DFT results

* orthorhombic GeHf₂O₈Sn (Cmm2), V(Hf)⁰ (site 2 of 2), 24 atoms per supercell: r2SCAN+rVV10 cell spin magnetic moment 4 μB, maximum atom-resolved spin moment 0.652 μB
* tetragonal ordered PbS₀.₅Se₀.₅(110) slab (P4/mmm), 9.2 Å thin film: GGA-PBE E_surf 0.2 J m-2
* cubic PtSiTi(110) slab (F4̄3m), 8.3 Å thin film: optB88-vdW ionisation energy 4.0 eV
* trigonal AlInN₃Sc (P3m1), V(N)⁰ (next to 3 Al and 3 In), 24-atom supercell, referenced to the pure elements: PET-OMat-S (machine-learned potential) formation energy 2.2 eV
* rhombohedral ordered In₀.₅Ga₀.₅S (R3m): r2SCAN+D3(BJ) mean atomic volume 24 Å³ per atom
* zinc blende BiIn(110) slab, 9.7 Å thin film: r²SCAN ionisation energy 4.3 eV
* CaCu5-type Co₅Y: GGA-PBEsol a-axis lattice constant 4.839 Å, lattice parameter c 3.896 Å [measured: a = 4.942, c = 3.976 Å (diffraction)]
* orthorhombic LaNiSi₂(001) slab (Cmcm), 8.2 Å thin film: GGA-PBE vacuum work function 3.8 eV
* 1T-S₂V: rev-vdW-DF2 density of states within about 0.2 eV of the Fermi energy 0.723 states/eV per atom, mean Fermi velocity ⟨v_F⟩ 3.184 10⁵ m/s
* hexagonal Fe₃Ge(0001) slab (P6₃/mmc), 4.0 Å thin film: LDA net magnetization 1.3 Bohr magnetons per atom
* orthorhombic Cl₃CsLi₂(110) slab (Cmcm), 7.3 Å thin film: GGA-PBEsol E_surf 0.1 J m-2
* TiTaGe2Si2 (C2), (100) surface, 6.4 Å film: r²SCAN vacuum work function 4.3 eV